DFT results

HSE12 run on CdI2-type hafnium disulphide finished: calculated bandgap energy = 2.24 eV; vs experiment: band gap 2.0 eV (1T layered)
HISS run on COV2 (P63/mmc), applied [0001]–[1-100] shear of +3.6% finished: calculated bandgap energy = 0.00 eV
PBEsol+DMFT run on CoIrRu6 (Pm-3) finished: calculated bandgap energy = 0.00 eV
N12-SX run on Pb2ZnSnSe2S2 (Pm) finished: calculated bandgap energy = 0.36 eV
DD-PBE0 run on C8H18N4O6 (P21/c), P = 1 GPa finished: calculated bandgap energy = 7.25 eV
PBE0 run on BeCN2 (I-42d), under biaxial strain of -0.75% in the (001) plane finished: calculated bandgap energy = 6.57 eV
PBEsol+D3(BJ) run on TCNE (P21/c), P = 8 GPa finished: calculated bandgap energy = 1.59 eV
PBEsol run on Ir7W (Fm-3m) finished: calculated bandgap energy = 0.00 eV
rMS-RPBEl run on CoHf4Pt3 (Pm) finished: calculated bandgap energy = 0.00 eV
PBEsol run on HfMgO6Sc2 (P-6m2) finished: calculated bandgap energy = 0.48 eV
HSEsol run on CaPb2SrTe4 (Imma), Imma configuration, 46% heteroatomic pairs finished: calculated bandgap energy = 2.36 eV
HSE06 run on AlIn2N5Sc2 (R3m) finished: calculated bandgap energy = 2.10 eV
HSE06 run on Gd2InPd6 (P-3m1) finished: calculated bandgap energy = 0.00 eV
SCAN run on GeTaW2 (Ama2) finished: calculated bandgap energy = 0.00 eV
HSE06+D3(BJ) run on C14H8S6 (P21/c), P = 1 GPa (remark: doubtful: the cell isn't fully relaxed) finished: calculated bandgap energy = 1.62 eV
evGW0@PBEsol run on Ag4In4S3Se5 (P1), under biaxial strain of -1% in the (001) plane finished: calculated bandgap energy = 0.88 eV